Calculated properties

| formula | space group | system | lab value | theory | remark | top zone-centre optical mode [cm^-1] |
|---|---|---|---|---|---|---|
| P | R-3m | at 4 GPa | P (orthorhombic A17 black phosphorus, Cmce) at ambient pressure: highest zone-centre phonon = 467 cm⁻¹ (Raman) | HSE06+D3 | without LO-TO splitting | 627 |
| Cu2AgB | R3m | - | - | PBEsol | without LO-TO splitting | 546 |
| Ta3HfW2 | P4/mmm | - | - | PBEsol | without LO-TO splitting | 181 |
| CoPtF6 | R-3 | biaxial ε_∥ = -0.8%, (10-10) plane | - | PBEsol | without LO-TO splitting | 550 |
| Ta4Nb3 | P6/mmm | biaxial ε_∥ = -2.4%, (0001) plane | - | PBEsol | without LO-TO splitting | 356 |
| SnGe4C | I-4m2 | pressure: 2 GPa | - | r2SCAN | without LO-TO splitting | 506 |
| ordered Sn0.375Ge0.625 | P-4m2 | biaxial ε_∥ = -0.75%, (110) plane | - | r2SCAN | without LO-TO splitting | 260 |
| BaMgPd2Ag2 | P-3m1 | - | - | PBEsol | without LO-TO splitting | 193 |
| In3AlPAs3 | R3m | uniaxial strain ∥ [1-100]: +1.5% | - | PBEsol | without LO-TO splitting | 354 |
| GeSi8C | R3m | pressure: 16 GPa | - | r2SCAN | without LO-TO splitting | 797 |
| YSc2AlN4 | R3m | - | - | MACE-MPA-0+D3(BJ) (machine-learned potential) | without LO-TO splitting | 675 |
| Nb3MoS8 | R3m | biaxial ε_∥ = -3%, (0001) plane | - | rVV10 | without LO-TO splitting | 389 |